DFT results

formula & symmetry & case & experiment & theory & remark & result \\
\hline
GaSI₇ & #7 & - & - & HSEsol & - & electronic contribution to the dielectric constant 4.99; lowest optical phonon frequency ω_opt(Γ) 18 cm^-1; highest zone-centre phonon wavenumber with the longitudinal-optical (LO) correction 313 cm^-1 \\
L10 CoNi & - & (100) surface & - & r2SCAN & - & surface energy 2.66 J/m² \\
MgCdI₄ & #164 & - & - & r2SCAN+rVV10 & - & B_0 18 GPa \\
Ba4Mo6O19 & I23 & - & - & a learned potential, at 300 K with vibrations, on a structure that the potential relaxed and DFT didn't & - & finite-temperature volume V at 300 K (MLIP, vibrations included) 14.54 Å³ per atom \\
AlSiSe & #166 & - & - & r2SCAN+D4 with the gap of HSE06 & the shortest wavelength that was tried & lower wavelength bound of a waveguide's anomalous-dispersion regime 741 nm \\
PbNd₂S₄ & #122 & - & - & HSE06 & - & E_form -1.79 eV per atom \\
CsZnInTe₃ & #15 & - & - & r2SCAN & - & crystal density 4.97 g/cm³; formation energy with respect to competing phases 1 meV per atom; cohesive energy 2.71 eV per atom \\
Be₂B₂O₅ & #36 & - & - & TASK & - & computed offset of the lowest direct gap above the band gap from the TASK meta-GGA 0.27 eV \\
CuTeSeI & P21/c & - & - & r2SCAN+rVV10 & - & B_0 20 GPa \\
GaSbTe & R-3m & - & - & r2SCAN+D4 & - & magnetization M 0.00 μB/atom \\
Sr₃SnI₂ & #71 & - & - & r2SCAN+rVV10 & - & shear modulus G 14 GPa; elastic modulus 34 GPa \\
SrSiTeO₆ & #149 & (21̄1̄2) surface & - & r2SCAN & - & surface energy 1.03 J/m² \\
GeS₂ & #15 & carriers: holes & - & HSE06 & - & minimum effective mass of holes over all directions at the HSE06 level 0.79 m_0; assured HSE06 hole DOS effective mass 3.05 m_0; HSE06 hole complexity factor 4.1; assured p-type complexity factor at the HSE06 level 4.1; HSE06 minimum direct VB1–VB2 splitting near the VBM 0.00 eV \\
perovskite NaSbO₃ & - & - & volume = 11.21 Å³/atom (diffraction) & r2SCAN & - & atomic volume 11.3 Å³ per atom \\
InGaS2 & P2/m & - & - & r2SCAN+rVV10 & - & shear modulus G 20 GPa; elastic modulus 48 GPa \\
Zn3As2 & P-421m & - & Zn3As2 (phase not stated): formation enthalpy = -133.89 kJ/mol (single crystal, 298.15 K) & r2SCAN & - & E_form -0.20 eV per atom \\
Y6Al2C & Fm-3m & (110) surface & - & r2SCAN & - & surface energy 1.29 J/m² \\
B₂CN & #51 & - & - & r2SCAN & - & current spin polarization (I_maj − I_min)/(I_maj + I_min) 0.00 %; smallest principal value of the plasma frequency tensor 1.14 eV; ω_p (maximum over directions) 7.22 eV; ρλ figure of merit 16.2 10⁻¹⁶ Ω m²; resistivity times electron mean free path along the axis where the product is smallest 10.4 10⁻¹⁶ Ω m²; resistivity × electron MFP, worst axis 298.6 10⁻¹⁶ Ω m² \\
BeMoO4 & P3121 & - & - & DD-r2SCANH with spin-orbit coupling & - & smallest vertical gap relative to the band gap E_g, both from DD-r2SCANH 0.00 eV \\
In₂GaN₃ & #36 & - & - & r2SCAN+rVV10 with the gap of HSE06, with independent particles & - & 193 nm k value of the film 1.20; film refractive index at 193 nm 2.42 \\
NaVWO₆ & #9 & - & - & r2SCAN & - & atomic volume 14.6 Å³ per atom \\
Na₃Mo₄O₁₂ & #204 & - & - & r2SCAN & - & shear modulus G 102 GPa; elastic modulus 250 GPa \\
ScAs & #187 & - & - & r2SCAN & - & crystal density 4.65 g/cm³; formation energy with respect to competing phases 313 meV per atom; total DOS at the Fermi energy 0.08 per eV per atom \\
NaZnSnSb & #19 & temperature: 300 & - & derived from AMSET without the carriers' screening of phonons (r2SCAN's bands fitted to HSE06's, with spin-orbit coupling), and from the phonons' Boltzmann equation (r2SCAN) & - & peak p-type ZT at 600 K with the lattice thermal conductivity scaled from 300 K 1.05 \\